{"compound": "BeTe", "space_group": "F-43m", "method": "HSE", "volume [A^3/atom]": 22.4}
{"compound": "CuPtTe4", "space_group": "P2/m", "method": "r²SCAN", "volume [A^3/atom]": 25.1}
{"compound": "Ga2O6Sr3", "space_group": "R-3c", "method": "r²SCAN", "volume [A^3/atom]": 16.1}
{"compound": "Cu6HfSi2", "space_group": "P4/mmm", "method": "r²SCAN", "volume [A^3/atom]": 12.9}
{"compound": "Cu3ScO6", "space_group": "P-3m1", "method": "r²SCAN", "volume [A^3/atom]": 10.9}
{"compound": "Ba6HORb2Sb5", "space_group": "I4/mcm", "method": "r²SCAN+rVV10", "volume [A^3/atom]": 36.4}
{"compound": "B2MgO4", "space_group": "C2/c", "method": "r²SCAN", "volume [A^3/atom]": 7.8}
{"compound": "CrFeMgO4", "space_group": "P4122", "method": "r²SCAN+U", "volume [A^3/atom]": 10.3}
{"compound": "B2Co2Y", "space_group": "I4/mmm", "method": "r²SCAN", "volume [A^3/atom]": 11.8, "experimental value": "volume 11.84 Å³/atom (diffraction)"}
{"compound": "InTe2", "space_group": "P-3m1", "method": "r²SCAN+rVV10", "volume [A^3/atom]": 30.1}
{"compound": "BiGa7Si8O28", "space_group": "P1", "method": "r²SCAN", "volume [A^3/atom]": 11.3}
{"compound": "Al2LiRh", "space_group": "Fm-3m", "method": "r²SCAN", "volume [A^3/atom]": 13.4, "experimental value": "volume 13.35 Å³/atom (diffraction)"}
{"compound": "Ag3AsSe3", "space_group": "R3c", "method": "r²SCAN+rVV10", "volume [A^3/atom]": 23.0, "experimental value": "volume 23.06 Å³/atom (diffraction)"}
{"compound": "PbMg15Nb32O96", "space_group": "C2", "method": "r²SCAN", "volume [A^3/atom]": 11.5}
{"compound": "In2S8Zn5", "space_group": "I-4m2", "method": "r²SCAN", "volume [A^3/atom]": 21.6}
{"compound": "Cu2V", "space_group": "I4/mmm", "method": "r²SCAN", "volume [A^3/atom]": 12.3}